Computed values

[hybrid DFT (HSE06)] rhombohedral Ga2AlB2P5 in R3m, +2% [0001] uniaxial strain, lateral dimensions fixed: calculated electronic band gap = 1.44 eV
[PBEsol+DMFT] trigonal Ru5Ni2Si4 in P3m1, keeping the Ru5Ni2Ge4 lattice: calculated electronic band gap = 0.00 eV
[hybrid DFT (HSE06)] monoclinic LiScTaCoCu2Al3 in Pm, biaxial ε_∥ = -1.6%, (001) plane: calculated electronic band gap = 0.00 eV
[PBEsol+DMFT] NiZnAs in Pmn21: calculated electronic band gap = 0.00 eV
[hybrid DFT (HSE06)] orthorhombic Sr2ZnPBi in Cmc21, 4 GPa: calculated electronic band gap = 0.42 eV
[PBEsol+DMFT] tetragonal TiSnSe in P4/nmm: calculated electronic band gap = 0.00 eV
[HISS] ε-Co in P4132, -3.6% biaxial strain in (001), no Poisson relaxation: calculated electronic band gap = 0.00 eV [experiment: unstrained Co (P63/mmc): band gap 0 eV (a metal, no gap)]
[DFT (r2SCAN)] trigonal Ga2B2N3P in P3m1: calculated electronic band gap = 0.00 eV